First-principles data

- cubic CuTe₈Ti₄ (F4̄3m, no. 216): SevenNet-l3i5 (machine-learned potential) V/N 27 A^3/atom
- SrCu2Se2 (P-3m1): MACE-MPA-0 (machine-learned potential) V/N 22 A^3/atom
- tetragonal Ag₂InY₃ (P4/mmm, no. 123): GGA-PBEsol V/N 24 A^3/atom
- tetragonal Au₆Ge₇In₂SnSr₄ (I4̄2m, no. 121): HSE V/N 23 A^3/atom
- monoclinic Al₂Ga₄PSb₅ (Cm, no. 8): PET-OMAD-S (machine-learned potential) V/N 27 A^3/atom
- BaNiCu2 (R-3m): r²SCAN V/N 21 A^3/atom
- Sn5PbO8 (P-1): r2SCAN+rVV10 V/N 17 A^3/atom
- tetragonal Al₂PdZr₂ (P4/mbm, no. 127): r²SCAN V/N 18 A^3/atom
- tetragonal Al₄GaPt (I4₁/amd, no. 141): r²SCAN V/N 18 A^3/atom
- ilmenite zinc metastannate: rigid-ion Morse (force field) V/N 11 A^3/atom
- monoclinic FeLiO₆Sn₂ (C2/c, no. 15): HSE (remark: not the ground state) V/N 12 A^3/atom
- orthorhombic AuCsPRb (Ama2, no. 40): PET-OMat-S+D3(BJ) (machine-learned potential) V/N 32 A^3/atom
- rutile VO2 (P42/mnm): GGA-PBEsol V/N 10 A^3/atom; vs experimental value: volume 9.77 Å³/atom (diffraction)
- orthorhombic CoPSe (cobalt phosphoselenide) (Pca2₁, no. 29): MACE-MPA-0 (machine-learned potential) V/N 15 A^3/atom
- tetragonal AcOSbSe₂ (P4/nmm, no. 129): r2SCAN+rVV10 V/N 25 A^3/atom
- orthorhombic AlCo₃Hf₃In₂Ir₃ (Imm2, no. 44): r²SCAN V/N 16 A^3/atom
- hexagonal CuNb₆P₂ (P6̄2m, no. 189): GGA-PBEsol V/N 16 A^3/atom
- tetragonal Al₄Nb₂Zr (I4/mmm, no. 139): GGA-PBEsol V/N 17 A^3/atom
- tetragonal P₄SY₅ (I4/m, no. 87): r²SCAN V/N 23 A^3/atom
- Hf2WTiO8 (Imm2): r²SCAN V/N 12 A^3/atom
- orthorhombic AgAl₄Co₂Cu (C222, no. 21): EAM (force field) (remark: doubtful: it relaxed to a cell whose proportions differ from the given one's by over 8%) V/N 15 A^3/atom
- orthorhombic NY₃Zn (Cmcm, no. 63): SevenNet-0 (machine-learned potential) V/N 21 A^3/atom
- tetragonal MgAl₂S₄ (magnesium thioaluminate) (I4̄2m, no. 121): GGA-PBEsol V/N 21 A^3/atom; vs experimental value: MgAl2S4 (Pnma): volume 19.10 Å³/atom (diffraction)
- monoclinic AgInTi (C2/m, no. 12): PET-OMat-S (machine-learned potential) V/N 19 A^3/atom